PBE+D4 gives rhombohedral Hg2NBr [R3m] (under an applied pressure of 4 GPa) an average volume per atom of 22.6 A^3/atom.

GGA-PBE gives ZnTe [F-43m] (at 1 GPa) an average volume per atom of 28.9 A^3/atom. Experimentally, ZnTe (F-43m) at ambient pressure has a volume of 28.22 Å³/atom (diffraction).

MACE-MPA-0 (machine-learned potential) predicts that trigonal GaInAsBi [P3m1] has an average volume per atom of 31.5 A^3/atom.

r2SCAN meta-GGA predicts that triclinic Na4CuPdF8 [P-1] ((100) biaxial strain, ε = -1.6%) has an average volume per atom of 12.4 A^3/atom.

DFT-LDA gives gamma-InSe [R3m] an average volume per atom of 28.2 A^3/atom.

PBE+D3(BJ) gives hexagonal La2O3 an average volume per atom of 16.2 A^3/atom. Experimentally, La2O3 (Ia-3) has a volume of 18.62 Å³/atom (diffraction).

EAM (force field) predicts that trigonal WRe [P3m1] (under an applied pressure of 16 GPa) has an average volume per atom of 13.9 A^3/atom.

GGA-PBEsol predicts that trigonal Ce2NAs [P3m1] has an average volume per atom of 25.0 A^3/atom.

PET-MAD-S 1.6 (machine-learned potential) gives cubic K2SnBr6 an average volume per atom of 33.0 A^3/atom.

GFN1-xTB (tight binding) gives hexagonal GaN (+1.5% axial strain in the [11-20] direction) an average volume per atom of 13.1 A^3/atom. When unstrained GaN (P63mc) is measured, the volume is 11.52 Å³/atom (diffraction).

GGA-PBE predicts that orthorhombic SrGaAlTe4 [I222] has an average volume per atom of 33.9 A^3/atom.

GGA-PBEsol gives monoclinic SnGeSiN4 [Pm] an average volume per atom of 12.6 A^3/atom.